indium niobate (P2/c), thallium-on-indium substitution, 1 in 4
functional: HSE06
calculated widest gap in the density of states around EF: 4.137 eV
calculated HOMO-LUMO energy gap ΔEHL: 4.137 eV

hafnium trisulfide (P2_1/m), nickel-on-sulfur substitution (site 3 of 3), 16.7% Ni
functional: HSE06
calculated widest gap in the density of states around EF: 0.782 eV
calculated HOMO-LUMO energy gap ΔEHL: 0.782 eV
experimental value: undoped HfS3 (monoclinic P2_1/m, P21/m): band gap = 2.45 eV (single crystal, UV-VIS absorption)

Ga7P6As (Cm)
functional: HSE06
calculated widest gap in the density of states around EF: 2.188 eV
calculated HOMO-LUMO energy gap ΔEHL: 2.188 eV

TlAlI4 (P21/c), neutral Cu interstitial, 24-atom cell
functional: HSE06
calculated widest gap in the density of states around EF: 2.292 eV
calculated HOMO-LUMO energy gap ΔEHL: 0.707 eV
total magnetic moment per cell: 1 μ_B
maximum local spin moment: 0.124 μ_B

LiBC2O4F2 (Cmcm)
functional: HSE06
calculated widest gap in the density of states around EF: 5.705 eV
calculated HOMO-LUMO energy gap ΔEHL: 5.705 eV

Hf2TiSe6, sheet
functional: HSE06
calculated widest gap in the density of states around EF: 0.952 eV
calculated HOMO-LUMO energy gap ΔEHL: 0.952 eV

Al4In2PAs5 (Cm)
functional: LDA
calculated widest gap in the density of states around EF: 1.017 eV
calculated HOMO-LUMO energy gap ΔEHL: 1.017 eV

Pb8S3Se3Te2 (Pm)
functional: optB88-vdW
remark: doubtful: the cell's symmetry or starting geometry may have kept it from a lower structure
calculated widest gap in the density of states around EF: 0.546 eV
calculated HOMO-LUMO energy gap ΔEHL: 0.546 eV

Li2Cs3Br5 (Cm), iodine-on-bromine substitution (3-fold site), 1 in 15
functional: r²SCAN
calculated widest gap in the density of states around EF: 4.658 eV
calculated HOMO-LUMO energy gap ΔEHL: 4.658 eV

3R-copper gallium oxide, molybdenum-on-gallium substitution, 25% Mo
functional: LDA+U
remark: doubtful
calculated widest gap in the density of states around EF: 0.719 eV
experimental value: undoped CuGaO2 (R-3m): band gap = 2.55 eV (powder, optical absorption)

Al5P2Sb3 (Imm2), neutral phosphorus antisite on the antimony site (site 1 of 2), 30-atom cell
functional: HSE06
calculated widest gap in the density of states around EF: 1.151 eV
calculated HOMO-LUMO energy gap ΔEHL: 1.151 eV

tetragonal STO, magnesium-on-strontium substitution, 1 in 8
functional: HSE06
calculated widest gap in the density of states around EF: 3.608 eV
calculated HOMO-LUMO energy gap ΔEHL: 3.608 eV
experimental value: SrTiO3 (perovskite, I4/mcm): band gap = 3.25 eV (single crystal, 8 K, time-gated photoluminescence)

Cd7MgSe4Te4 (Cm), middle pair
functional: PBEsol
calculated widest gap in the density of states around EF: 0.351 eV
calculated HOMO-LUMO energy gap ΔEHL: 0.351 eV

Al2InSc3N6 (Pmmm)
functional: HSE06
calculated widest gap in the density of states around EF: 1.925 eV
calculated HOMO-LUMO energy gap ΔEHL: 1.925 eV

stannite SnHgCu2Se4 (I-42m), titanium-on-copper substitution, 1 in 8
functional: HSE06
calculated widest gap in the density of states around EF: 0.212 eV
calculated HOMO-LUMO energy gap ΔEHL: 0.000 eV
experimental value: undoped SnHgCu2Se4 (stannite, I-42m): band gap = 0.17 eV (300 K, direct)

Hg2CdS3 (C2), neutral vacant sulfur site (3-fold site), 24-atom cell
functional: rVV10
calculated widest gap in the density of states around EF: 1.235 eV
calculated HOMO-LUMO energy gap ΔEHL: 1.235 eV

InSc3Y2N6 (Pmm2)
functional: HSE06
calculated widest gap in the density of states around EF: 1.495 eV
calculated HOMO-LUMO energy gap ΔEHL: 1.495 eV

Li8PtO6 (R-3), Mn substituting for Li (12-fold site), 6.25% Mn
functional: LDA
calculated widest gap in the density of states around EF: 1.314 eV
calculated HOMO-LUMO energy gap ΔEHL: 1.314 eV

Pb2FeAcO6 (R3), gallium-on-lead substitution (site 2 of 2), 1 in 6
functional: r²SCAN
remark: doubtful: the moment doesn't fit the electron count, so bands are partly filled on this k-mesh
calculated widest gap in the density of states around EF: 0.577 eV
calculated HOMO-LUMO energy gap ΔEHL: 0.000 eV

FrCoF3 (P63/mmc), neutral Fr vacancy, 30-atom cell
functional: TASK
remark: doubtful
calculated widest gap in the density of states around EF: 1.152 eV

MgZn2Te3 (Cmc21), neutral Mg-on-Zn antisite (site 1 of 2), 24-atom cell
functional: DD-r2SCANH
calculated widest gap in the density of states around EF: 2.809 eV
calculated HOMO-LUMO energy gap ΔEHL: 2.809 eV

ZnAs2 (P21/c), In substituting for Zn (site 2 of 2), 1 in 16
functional: HSE06
calculated widest gap in the density of states around EF: 0.807 eV
calculated HOMO-LUMO energy gap ΔEHL: 0.000 eV
experimental value: undoped ZnAs2 (P21/c): band gap = 1.05 eV (a direct gap, at an unstated temperature, from exciton absorption spectra)

SZO (Pnma), phosphorus-on-oxygen substitution (site 2 of 2), 8.33% P
functional: HISS
calculated widest gap in the density of states around EF: 1.956 eV
calculated HOMO-LUMO energy gap ΔEHL: 1.956 eV
total magnetic moment per cell: 1 μ_B
maximum local spin moment: 0.546 μ_B

zinc-blende beryllium selenide (F-43m), silicon-on-selenium substitution, 1 in 27
functional: HSE06
calculated widest gap in the density of states around EF: 1.603 eV
calculated HOMO-LUMO energy gap ΔEHL: 0.000 eV
total magnetic moment per cell: 2 μ_B
maximum local spin moment: 0.505 μ_B
experimental value: undoped BeSe (F-43m): band gap = 4.0 eV